DFT results

MoS2 (space group Imm2)
functional: GGA-PBE
formation energy: -0.66 eV/atom
experiment: MoS2 (P63/mmc): formation enthalpy = -65.8 kcal/mol (298 K, crystalline, fluorine bomb calorimetry)

TaNb2O3 (space group P4/mmm)
functional: r²SCAN
formation energy: -2.20 eV/atom

copper(II) metavanadate (CuV2O6) (space group P2_1/c)
functional: r²SCAN+U
formation energy: -1.89 eV/atom

RbPdCrF6 (space group Imma)
functional: r²SCAN
formation energy: -2.57 eV/atom

Sr2NiTaO6 (space group C2/m)
functional: r²SCAN
formation energy: -2.73 eV/atom

lizardite-1T (Mg3Si2O5(OH)4)
functional: r²SCAN+rVV10
formation energy: -2.46 eV/atom
experiment: Mg3Si2O5(OH)4 (phase not stated): formation enthalpy = -4361.7 kJ/mol (298 K)

NaGe2MoO6 (space group P-1)
functional: r²SCAN
formation energy: -1.86 eV/atom

FeNiAl2 (space group P4/mmm)
functional: r²SCAN
formation energy: -0.43 eV/atom
experiment: AlFe0.5Ni0.5 (alloy, Pm-3m): formation enthalpy = -89 kJ/mol (high-temperature direct synthesis calorimetry)